We ran PBE+D3(BJ) on NbTaO4 (Cm) and found that its ΔH_f is -2.27 eV/atom. Experiment gives HfCl4 (P2/c) a = 6.327, b = 7.377, c = 6.2 Å (diffraction, on the paper's own axes). Experiment gives unstrained HfCl4 (P2/c) a density of 3.9 g/cm³. We ran PBE+D3(BJ) on HfCl₄ (P2/c, monoclinic) ([001] axis strained uniaxially by +1%) and found that its unit-cell edge length a is 6.309 angstrom, its b-axis length is 7.304 angstrom, its unit cell dimension c is 6.238 angstrom, its crystallographic density D_x is 3.924 g cm⁻³, its average nearest-neighbor distance ⟨d_NN⟩ is 2.386 angstrom and its shortest Cl–neighbor distance in the first coordination shell is 2.317 angstrom.